Calculated properties

Compound  Symmetry  Case  Theory  Remark  Result  lab value
RuSe₂ (ruthenium diselenide)  Pa3̄  -  LDA  -  calculated smallest direct gap 0.534 eV  -
TaMo₂CN₂  P3m1  -  PET-MAD-S 1.6 (machine-learned potential)  -  lowest optical phonon at the zone centre (negative if imaginary) 126.7 cm⁻¹  -
InI (indium monoiodide)  Cmcm  at 3 GPa  PET-OMAD-S (machine-learned potential)  -  volume 30.8 Å³ per atom  InI (Cmcm) at ambient pressure: volume 37.35 Å³/atom (diffraction)
NaTl-type LiZn  Fd3̄m  +5.4% shear strain between [001] and [110]  PBE  -  density of states within about 0.2 eV of the Fermi level 0.316 states/eV per atom; mean Fermi velocity 9.854 10⁵ m/s; energy relative to the unstrained cell 6.227 meV/atom; shear stress 2.565 GPa  -
GaScN₂  P3m1  -  PBEsol  -  density 4.636 g/cm³; mean distance to the nearest neighbour 1.994 Å; lattice constant a 3.334 Å; lattice constant c 10.62 Å; mean distance from the Sc site to its 4 nearest neighbours 2.059 Å  -
cubic zinc monoselenide  -  -  PBEsol  -  bulk modulus 66 GPa  bulk modulus 62 GPa (zincblende, ultrasonic)
ZrSi₂ (zirconium disilicide)  Fddd  on the lattice of TiSi2  PBE  -  density of states within about 0.2 eV of the Fermi level 0.310 states/eV per atom  -
NaLi2Sb  Fm-3m  at 5 GPa  r2SCAN0  -  calculated band gap 2.38 eV  -
WAlN₂  P3m1  -  PBEsol  -  resistivity times mean free path, ρλ (mean over directions) 11.82 10⁻¹⁶ Ω m²; resistivity times mean free path, ρλ (in the basal plane) 16.11 10⁻¹⁶ Ω m²; resistivity times mean free path, ρλ (along c) 7.717 10⁻¹⁶ Ω m²; Poisson's ratio (Hill average) 0.322; longitudinal speed of sound in a polycrystal 6.571 km/s; transverse speed of sound in a polycrystal 3.365 km/s  -
LaSi₂ (lanthanum disilicide)  I4/mmm  -  PBEsol  -  density of states within about 0.2 eV of the Fermi level 0.489 states/eV per atom; mean Fermi velocity 6.414 10⁵ m/s  -
diamond cubic elemental silicon  -  -  r2SCAN  -  calculated smallest direct gap 2.745 eV  smallest direct gap 3.35 eV (crystalline silicon, E0' transition)
TiHfCN  P4/mmm  -  LDA  -  density of states within about 0.2 eV of the Fermi level 0.279 states/eV per atom; mean Fermi velocity 6.958 10⁵ m/s  -
Li2ZrN2  P-3m1  -1.6% biaxial strain in the (0001) plane  PBEsol  -  hole mass (harmonic mean over directions) 0.506 m_e; shear modulus (Hill average) 124.2 GPa; Young's modulus (Hill average) 291.8 GPa; elastic constant C11 397.6 GPa; elastic constant C12 85.23 GPa  -
2H-SiGe  -  -2.4% biaxial strain in the (0001) plane  r2SCAN  -  electron effective mass 0.26 electron masses  -
rock-salt BaTe  Fm-3m  at 3 GPa  PBE+D3(BJ)  -  volume 39.0 Å³ per atom  BaTe (Fm-3m) at ambient pressure: volume 42.62 Å³/atom (diffraction)
TiCoAs  F4̄3m  on the lattice of TiCoSb  LDA  -  largest spin moment on one atom 0.000 μB  -
wurtzite zinc monosulfide  -  -  LDA  -  calculated band gap 2.45 eV  band gap 3.91 eV (2H, 2 K, gap at Gamma)
CsCl-type ZnY  -  -  PBE  -  density of states within about 0.2 eV of the Fermi level 1.148 states/eV per atom; mean Fermi velocity 3.001 10⁵ m/s  -
Cd2HgS2Se  I-4m2  -  PBE0@PBE  -  calculated band gap 1.83 eV  -
Sr₂PdO₃  Immm  -  PBEsol  -  calculated band gap 0.17 eV  -
GaB₂N₂P  I4̄m2  on the lattice of AlB2N2P  r2SCAN+rVV10  -  hole mass (harmonic mean over directions) 0.339 m_e  -
β-cobalt monoaluminide  -  -  PBEsol  -  elastic constant C44 155.1 GPa; Poisson's ratio (Hill average) 0.246; longitudinal speed of sound in a polycrystal 7.481 km/s; transverse speed of sound in a polycrystal 4.343 km/s; elastic Debye temperature 641.0 K  Debye temperature 630 K (calorimetric, adiabatic low-temperature calorimetry)
Al₃P₂Sb  I4̄m2  +0.8% biaxial strain in the (001) plane  PBEsol  -  lowest optical phonon at the zone centre (negative if imaginary) 78.68 cm⁻¹; mean lattice thermal conductivity at 300 K 25.14 W/(m K); lattice thermal conductivity across the c axis at 300 K 30.77 W/(m K); mean lattice thermal conductivity at 300 K with a single isotope of each element 25.45 W/(m K)  -
HfRuPtSi₂  I4̄m2  -  PBEsol  -  formation energy -0.83 eV per atom  -
B2 TiRu  Pm-3m  +1% biaxial strain in the (001) plane, other dimensions held  PBE+rVV10L  -  density of states within about 0.2 eV of the Fermi level 0.272 states/eV per atom; mean Fermi velocity 6.240 10⁵ m/s; Drude plasma energy (mean over directions) 4.669 eV; Drude plasma energy (in the basal plane) 4.665 eV; Drude plasma energy (along c) 4.677 eV; resistivity times mean free path, ρλ (mean over directions) 15.67 10⁻¹⁶ Ω m²  -
Ti₂CO  R3̄m  -  LDA  -  density of states within about 0.2 eV of the Fermi level 0.397 states/eV per atom; mean Fermi velocity 5.132 10⁵ m/s  -
AlSb  F-43m  +5.4% shear strain between [001] and [110]  mBJ  -  calculated band gap 1.30 eV  unstrained AlSb (F-43m): band gap 1.58 eV (indirect)
WMoSi₄  Cmmm  -  PET-MAD-S 1.6 (machine-learned potential)  without LO-TO splitting  highest zone-center phonon 436 cm⁻¹  -
delafossite CuGaO2  R-3m  -  PET-OMAD-S (machine-learned potential)  -  shear modulus (Hill average) 55.51 GPa; Young's modulus (Hill average) 149.5 GPa; Poisson's ratio (Hill average) 0.346; longitudinal speed of sound in a polycrystal 6.130 km/s; transverse speed of sound in a polycrystal 2.971 km/s; elastic Debye temperature 448.2 K  -
RhCuAl₂  P4/mmm  -  LDA  -  bulk modulus 176 GPa  -
HgZn₂SSe₂  I4̄m2  -  PET-OMAD-S (machine-learned potential)  without LO-TO splitting  highest zone-center phonon 278 cm⁻¹  -
GaAlSb2  P-4m2  +0.75% biaxial strain in the (001) plane  PBE0  -  calculated band gap 1.55 eV  -